Computed values

Q: What does PBEsol give for BaMgPH (#186) ((0001) in-plane biaxial strain of -3%, no out-of-plane cell relaxation)?
A: The static εr is 13.

Task: estimate the r²SCAN result for CaNi2Ge2 (#139).
Answer: near-Fermi-level density of states (DOS, window half-width ≈ 0.2 eV) 0.591 states/eV per atom, polarization-averaged intraband plasma energy 5.338 eV, unscreened plasma energy in the basal plane 5.364 eV, c-axis Drude plasma frequency 5.287 eV, bulk resistivity × MFP, directional mean 9.745 10⁻¹⁶ Ω m² and in-plane ρλ product 9.002 10⁻¹⁶ Ω m²

Q: What does PBEsol give for WTaRuNi (#47)?
A: The B0 is 277 GPa.

Q: What does r²SCAN give for Y2ZrP3 (#139) (biaxially strained by +1% in the (001) plane) (remark: without LO-TO splitting)?
A: The ω_max(Γ) is 338 cm-1.

Q: What does LDA give for ZrInZn2 (P4/mmm) (remark: doubtful)?
A: The mean Fermi velocity ⟨vF⟩ is 5.964 10⁵ m/s.

Task: estimate the SOGGA11 result for Cs2CuAuI6 (#139).
Answer: heat of formation -0.7 eV per atom

Task: estimate the HSE06 result for ordered Mg0.25Cd0.5Hg0.25Te (#111).
Answer: highest zone-center phonon frequency of the computed cell 244.3 cm-1 and energy relative to the composition-weighted average of MgCd3Te4 and MgHg3Te4 in their P-43m forms 1.300 meV per atom

Task: estimate the r²SCAN result for Al3BP3As (#25) (biaxially strained by +0.5% in the (001) plane).
Answer: maximum distance from B to its first-shell neighbors 2.158 angstrom and (001) out-of-plane strain -0.395 %

Task: estimate the HSE06 result for Na2ZnSiSe2S2 (#5) (remark: doubtful: it relaxed to a cell whose proportions differ from the given one's by over 8%).
Answer: B0 32 GPa

Q: What does SevenNet-l3i5 (machine-learned potential) give for Zr2TiSn (P4/mmm)?
A: The elastic constant C44 is 38.08 GPa and the ν_VRH is 0.389.

Task: estimate the LAK result for LiIn2SbTe2 (#119).
Answer: heat of formation -0.6 eV per atom

Task: estimate the r2SCAN+D3(BJ) result for As2SSe2 (R-3m) (-0.75% biaxial strain in the (0001) plane).
Answer: strain energy 1.175 meV per atom and average in-plane stress (tensile positive) -1.106 GPa

Task: estimate the r²SCAN result for CsKAg2ZrS4 (#3).
Answer: unit-cell edge length a 6.130 angstrom, length of lattice vector b 6.101 angstrom, lattice parameter c 7.326 angstrom, ρ 3.948 g/cm3, average nearest-neighbor distance ⟨dNN⟩ 2.698 angstrom and conventional unit cell angle β 111.2 °

Q: What does HSE06 give for YCuMnGe2 (#119) (+1.5% strain along the [110] axis, no transverse cell relaxation)?
A: The softest optical mode frequency at q = 0 (negative if unstable) is 85.06 cm-1.

Q: What does SevenNet-0 (machine-learned potential) give for CoAg2Cu (#123)?
A: The B0 is 99 GPa.

Q: What does HSE06 give for AlN (P63/mmc) (remark: doubtful: it includes the strain energy of another functional's geometry)?
A: The energy relative to wurtzite is 329.6 meV per atom.

When KZnF3 (Pm-3m) at ambient pressure is measured, the highest zone-centre phonon is 408.1 cm⁻¹ (single crystal, infrared reflectivity at room temperature).
Task: estimate the r²SCAN result for cubic perovskite potassium zinc fluoride (at 5 GPa) (remark: without LO-TO splitting).
Answer: ω_max(Γ) 484 cm-1

Q: What does PET-OMat-S (machine-learned potential) give for PbCdSn2Se4 (#12)?
A: The heat of formation is -0.5 eV per atom.

Q: What does PBEsol give for Re2Al (I4/mmm)?
A: The softest optical mode frequency at q = 0 (negative if unstable) is 209.3 cm-1, the ab-plane electron-phonon resistivity at 300 K is 12.04 μΩ cm, the phonon-induced electrical resistivity in the c direction at 300 K is 20.32 μΩ cm, the electron-phonon interaction constant lambda is 0.346 and the electronic mean free path ℓ at 300 K is 10.88 nm.

Q: What does PET-OMat-S+D3(BJ) (machine-learned potential) give for WSSe (#160) (at 4 GPa)?
A: The cell volume per atom is 18 A^3/atom.

Q: What does GW (G0W0 from HSE06) give for BaTa2As2O11 (R-3m) (-1.2% biaxial strain in the (11-20) plane)?
A: The computed bandgap is 5.3 eV.

Task: estimate the PBEsol result for Ca5Au2O8 (#139).
Answer: softest optical mode frequency at q = 0 (negative if unstable) -79.29 cm-1

Task: estimate the r2SCAN+D3(BJ) result for ordered AgIn0.5Ga0.5O2 (#187).
Answer: effective mass of electrons 0.34 m_0

Q: What does GW (G0W0 from HSE06) give for ordered In0.5Ga1.5Se2Te (#8)?
A: The computed minimum vertical band gap is 1.965 eV.

Task: estimate the HISS+SOC result for Cs2CdCl3I (#107).
Answer: computed minimum vertical band gap 3.923 eV

Task: estimate the HISS result for LaBr2I (#63) (remark: doubtful: it relaxed to a cell whose proportions differ from the given one's by over 8%).
Answer: Debye temperature ΘD from the average sound velocity 117.0 K

Q: What does HSE06 give for InGa2SbAs2 (#44)?
A: The computed bandgap is 0.4 eV.

Q: What does LDA give for Y4Ga3Si (#8)?
A: The heat of formation is -0.8 eV per atom.

Task: estimate the HSE06 result for Zn2HgSnS4 (#25).
Answer: computed bandgap 0.0 eV

Q: What does HSE06 give for Ir2Rh2Cu (#8)?
A: The cell volume per atom is 13 A^3/atom.

Task: estimate the PBEsol result for Pt2CuZn (#123).
Answer: cell volume per atom 14 A^3/atom

Q: What does HSE06 give for BaLaZn2Ge2 (#164) (same cell size and shape as BaLaZn2Si2)?
A: The near-Fermi-level density of states (DOS, window half-width ≈ 0.2 eV) is 0.435 states/eV per atom.